With TASK, we obtain for hexagonal strontium nickelate in P6₃/mmc (at 6 GPa) a hole effective mass (harmonic mean over directions) of 3.528 m_0.
Calculations on TlHBr₂ in I4/mcm with DFT (LDA) yield a theoretical energy gap of 1.54 eV.
With r²SCAN+rVV10, we obtain for Mn₆RuPd in Pm3̄ (remark: not the ground state; doubtful) a theoretical energy gap of 0.00 eV.
With DFT (LDA), we obtain for Ga₂InPAs₂ in Imm2 a theoretical energy gap of 0.29 eV.
Calculations on Au₄Sn₃Sb in I4/mmm with DFT (PBEsol) yield a DOS near EF (about ±0.2 eV) of 0.436 states/eV per atom.
Calculations on CsOsF6 in R-3m (+1% uniaxial strain along [1-100], other dimensions held) with rVV10 yield a maximum atom-resolved spin moment of 2.191 μB.
In experiments on BaGd2NiO5 (Immm), a = 3.786, b = 5.828, c = 11.48 Å (diffraction, on the paper's own axes). With DFT (PBEsol), we obtain for BaGd₂NiO₅ in Immm a unit-cell parameter a of 3.745 angstrom, a lattice parameter b of 5.761 angstrom, a c lattice constant of 11.35 angstrom, a crystal density of 8.009 g/cm3 and a mean nearest-neighbor separation of 2.204 angstrom.
Experimentally, Mn2B2Al (Cmmm) has a volume of 9.35 Å³/atom (diffraction). Calculations on Mn₂B₂Al MAB phase with DFT (PBEsol) yield a volume of 8.8 Å³ per atom.
With SevenNet-l3i5 (machine-learned potential), we obtain for Nb3Cu5 in P4/mmm (remark: doubtful: it relaxed to a cell whose proportions differ from the given one's by over 8%; without LO-TO splitting) a highest optical phonon frequency at Γ of 217 cm⁻¹.
With HSE06+D3, we obtain for C₁₆H₂₈CuN₂O₂ in C2/c (-2.25% biaxial strain in the (100) plane, other dimensions held) (remark: doubtful) a hole effective mass (harmonic mean over directions) of 5.376 m_0.
Calculations on Sc₂Al₃SiGe in P1̄ (+4.5% biaxial strain in the (001) plane) with DFT (r2SCAN) yield a DOS near EF (about ±0.4 eV) of 0.313 states/eV per atom, a strain energy per atom of 40.37 meV per atom and a direction-averaged in-plane stress σip (positive for tension) of 7.392 GPa.
With r²SCAN+D3(BJ), we obtain for Cu₂GeO₃ in Cc a theoretical minimum direct band gap of 0.412 eV.